Simulation summary

When FeN [F-43m, #216] (double counting: following, kelvin: 600) is calculated with PBEsol+DMFT at 600 K, the magnetic ions' share of the states at the poorer edge of the gap by DMFT, taken as 0 if there is no gap or a wide band sets it is 58 %.

When Cs2TlBiI6 [R-3, #148] is calculated with r2SCAN+rVV10, the density-of-states mass of the electrons is 0.94 mₑ, the electron mass in the lightest direction is 0.41 mₑ, the electron mass in the heaviest direction is 0.46 mₑ, the electrons' distance to the next band at their edge is 0.00 eV, the density-of-states mass of the holes is 0.26 mₑ and the hole mass in the lightest direction is 0.25 mₑ.

We ran r2SCAN meta-GGA on NaAu(IO3)4 [P1, #1] and found that its electronic permittivity by r2SCAN is 4.10.

We ran r2SCAN meta-GGA on BePtSe2 [P4_2/mmc, #131] and found that its volume is 19.4 Å³ per atom.

We ran r2SCAN, harmonic on Li3AlF6 [C2, #5] and found that its lowest optical phonon at Γ (negative if imaginary) by r2SCAN is 71 cm⁻¹, its highest phonon at Γ without the LO shift by r2SCAN is 633 cm⁻¹, its lowest phonon among the waves that double the cell (negative if imaginary) by r2SCAN is 54 cm⁻¹, its most imaginary phonon (negative, or 0 if there is none) by r2SCAN is 0 cm⁻¹, its top of the phonon spectrum by r2SCAN is 729 cm⁻¹ and its mean phonon frequency by r2SCAN is 348 cm⁻¹.

When Cs2Al[B(OH)4](OH)4 [P4/n, #85] is calculated with r2SCAN meta-GGA, the volume is 11.9 Å³ per atom.

We ran r2SCAN, of the electrons alone on CsBi(SO4)2 [P-3, #147] and found that its refractive index is 1.683 and its birefringence is 0.028.

When Cs3CuPdS4 [Cmcm, #63] is calculated with HSE06 hybrid DFT, the calculated band gap is 1.30 eV.

When SrMgH4 [Cmc2_1, #36] is calculated with r2SCAN, of the electrons alone, at long wavelengths, the refractive index is 1.951 and the birefringence is 0.021.

We ran DFT (PBEsol) on Ba3SrSn3Si [Imm2, #44] and found that its net magnetic moment is 0.00 μB per atom.

We ran r2SCAN meta-GGA on BeTiO3 [R3c, #161] and found that its formation energy is -3.04 eV per atom.

We ran r2SCAN meta-GGA on Li5N2H [Imm2, #44] and found that its formation energy is -0.39 eV per atom.

We ran r2SCAN meta-GGA on Zr3Sn [I4/mmm, #139] and found that its density is 7.28 g/cm³, its cohesive energy is 5.47 eV/atom and its states at Fermi level is 0.786 per eV per atom.

When TiPd3 [P6_3/mmc, #194] is calculated with r2SCAN meta-GGA, the formation energy is -0.64 eV per atom.

We ran r2SCAN+rVV10 on TlAuCl4 [C2/c] and found that its density is 5.53 g/cm³, its energy above competing phases is -39 meV/atom and its cohesive energy is 2.69 eV/atom.

When CsC2O2 [C2/m, #12] is calculated with r2SCAN+rVV10, the volume is 17.8 Å³ per atom.

We ran r2SCAN+rVV10 on Ga4GeS4 [Pa-3, #205] and found that its static dielectric constant is 11.0.

We ran r2SCAN meta-GGA on Zr2SiSb3 [P-4m2, #115] and found that its net magnetic moment is 0.00 μB per atom.

We ran HSE06 hybrid DFT on AuAlGeS4 [I-4] and found that its calculated band gap is 2.54 eV.

When PbPd(CO3)2 [P-1] is calculated with r2SCAN meta-GGA, the density is 5.43 g/cm³, the energy above competing phases is 41 meV/atom and the cohesive energy is 5.15 eV/atom.

When K2Na(SCN)3 [R3c, #161] is calculated with r2SCAN meta-GGA, the density is 1.69 g/cm³, the energy above competing phases is 76 meV/atom and the cohesive energy is 4.54 eV/atom.

We ran an optimally tuned hybrid with spin-orbit coupling on chalcopyrite AgAlSe2 and found that its calculated band gap is 2.91 eV. When AgAlSe2 (I-42d) is measured, the band gap is 2.55 eV.

We ran r2SCAN meta-GGA on YRu2Ge2 [I4/mmm, #139] and found that its phonon-limited resistivity at 300 K along the best direction is 13.77 μΩ cm.

We ran r2SCAN meta-GGA on Mn2Pt4P [I4/mmm, #139] and found that its formation energy is -0.61 eV per atom.

When 2H β-GaSe is calculated with r2SCAN+rVV10, the calculated least direct gap is 1.47 eV. Experimentally, it has a smallest direct gap of 1.97 eV (powder, diffuse reflectance).

When BiGa(PO4)2 [C2] is calculated with G0W0 with spin-orbit coupling, the calculated band gap is 6.74 eV.

When Ca3Ag7Ga2 [R-3m, #166] is calculated with r2SCAN meta-GGA, the net magnetic moment is 0.00 μB per atom.

When ZnBeSi2O6 [R-3, #148] is calculated with HSE06 hybrid DFT, the calculated band gap is 6.09 eV.

We ran HSE06 hybrid DFT on Bi2CdTa2O9 [I4/mmm, #139] and found that its calculated least direct gap is 3.60 eV.

We ran r2SCAN meta-GGA on RbAu [P-1, #2] and found that its formation energy is -0.30 eV per atom.

We ran DFT (PBEsol) on LiSnBr3 [R3c, #161] and found that its formation energy is -1.06 eV per atom.

We ran Boltzmann equation in r2SCAN on LiAsF6 [R-3, #148] and found that its share of the lattice thermal conductivity that is tunnelling between modes at 300 K by the Boltzmann equation in r2SCAN is 17 % and its mean lattice thermal conductivity at 300 K by the Boltzmann equation in r2SCAN is 1.93 W/(m K).